Ti₂RuNiSi₂ (R3̄m); PBEsol; formation energy from the elements -0.4 eV/atom
BaAl2PbO6 (P4/mmm); PBE; formation energy from the elements -2.2 eV/atom
BiTe (F-43m); LDA (remark: doubtful: it includes the strain energy of another functional's geometry); formation energy from the elements 0.3 eV/atom [measured: BiTe (P-3m1): formation enthalpy = -34 kJ/mol (298 K, EMF of concentration cells)]
TaSbS₅ (Amm2); PBEsol; formation energy from the elements -0.2 eV/atom
CdAl (Fd3̄m); PBEsol; formation energy from the elements 0.2 eV/atom
KBe₃CoF₉ (P6̄c2); PBE+U; formation energy from the elements -3.3 eV/atom
NbHfO4 (Cmmm); LAK (remark: doubtful: it includes the strain energy of another functional's geometry); formation energy from the elements -3.3 eV/atom
ordered ZnSe₀.₅Te₀.₅ (R3̄m); PBEsol; formation energy from the elements -0.3 eV/atom
Ta₃Zn (Pmm2); PBEsol; formation energy from the elements 0.2 eV/atom
ordered AlTe₀.₂₅Se₀.₃₇₅S₀.₃₇₅ (P3m1); PBE+D3(BJ); formation energy from the elements -0.6 eV/atom
ordered CdS₀.₅Se₀.₅ (Pm); PET-MAD-S 1.6 (machine-learned potential); formation energy from the elements -0.8 eV/atom
InBN₂ (P6̄m2); MACE-MPA-0 (machine-learned potential) (remark: doubtful: it includes the strain energy of another functional's geometry); formation energy from the elements 1.2 eV/atom
cristobalite SiO₂ (P4₁2₁2); r2SCAN (remark: doubtful: it includes the strain energy of another functional's geometry); formation energy from the elements -3.0 eV/atom [measured: formation enthalpy = -908.3 kJ/mol (298 K)]
ordered In₀.₅GaAl₀.₅O₃ (Cm); LDA (remark: doubtful: it includes the strain energy of another functional's geometry); formation energy from the elements -2.3 eV/atom
ordered CdS₀.₂Se₀.₄Te₀.₄ (R3m); PBE; formation energy from the elements -0.5 eV/atom
SnSSe (P3m1), P3m1 order with 40% unlike pairs; PBE+D3(BJ); formation energy from the elements -0.5 eV/atom